Calculated properties

We ran PBEsol on Al<sub>2</sub>N<sub>3</sub>Sc [P3m1, No. 156] and found that its V/N is 12 Å³/atom.

We ran PBE on CO<sub>4</sub>Sn [P4/nbm, No. 125] and found that its cell length a is 5.118 Å, its c-axis lattice parameter is 4.033 Å, its ρ is 6.120 g/cm3 and its mean distance to the closest neighbouring atom is 1.559 Å.

When GeSi<sub>3</sub>TaW [P4mm, No. 99] is calculated with SCAN (remark: doubtful: it includes the strain energy of another functional's geometry), the E<sub>form</sub> is -0.2 eV per atom.

Measurements on LiPt (P-6m2) find a volume of 13.62 Å³/atom (diffraction). We ran PET-MAD-S 1.6 (machine-learned potential) on LiPt [P2<sub>1</sub>3, No. 198] and found that its V/N is 13 Å³/atom.

When a two-dimensional structure of Ge<sub>2</sub>SeTe (ε<sub>yy</sub> = +2%, other strain components zero, y in-plane and ⊥ shortest lattice vector) is calculated with LDA (remark: doubtful), the average electron effective mass is 0.61 mₑ.

We ran RPBE+D3 on GaAlP2 [R3m] and found that its V/N is 21 Å³/atom.

When MoSi<sub>6</sub>W<sub>2</sub> [C222, No. 21] (at 5 gigapascals) is calculated with PBEsol, the first-shell W bond distance (max.) is 2.644 Å and the (V − V<sub>0</sub>)/V<sub>0</sub> is -2.059 %.

When Ba<sub>2</sub>O<sub>6</sub>TeZn [Fm-3m, No. 225] (ε<sub>biax</sub> = -2% in the (001) plane) is calculated with PBE, the V/N is 14 Å³/atom.